First-principles data

AM05 run on MnPtNi4 [Cmmm] (remark: doubtful: it includes the strain energy of another functional's geometry) finished: formation energy from the elements = -0.10 eV per atom
HISS run on CoFBr [P21/m], constrained to the CoFCl lattice finished: maximum local spin moment = 2.690 Bohr magnetons
N12 run on ordered In0.6Ga0.4As [R3m], biaxially strained by +3% in the (0001) plane, cell otherwise fixed finished: strain-induced change in total energy = 18.28 meV atom⁻¹, average in-plane normal stress (+ tensile, − compressive) = 3.648 GPa
HSE run on ZrMoSi6 [P4/mmm], constrained to the ZrMoAl6 lattice finished: calculated energy band gap = 0.00 eV
LDA run on CsCl-type PdLi finished: cell volume per atom = 12.1 Å³/atom; vs expt.: volume 13.19 Å³/atom (diffraction)
TPSSh run on CaMgSbH [P4/nmm] finished: calculated Eg (direct) = 1.579 eV
GGA-PBEsol run on HfSn5Se12 [C2] finished: reciprocal of the direction-averaged inverse hole effective mass = 1.453 m_0, largest normal-mode wavenumber at the simulation cell's Brillouin-zone center = 260.9 cm⁻¹
rev-vdW-DF2 run on Cs3Rb2CuSb2 [R-3m] finished: calculated energy band gap = 0.86 eV
SCAN run on ZrRhSi [Pnma] finished: calculated energy band gap = 0.00 eV; vs expt.: band gap 0 eV (Co2P type, a metal, no gap)
BEEF-vdW run on PtN2O2 [R-3m] finished: electron effective mass = 3.18 m_0
GGA-PBEsol run on Ti6Al2P [P-62m] finished: K0 = 133 GPa
HSE06+D3(BJ) run on SnTeHBr [R3m] finished: formation energy from the elements = -0.02 eV per atom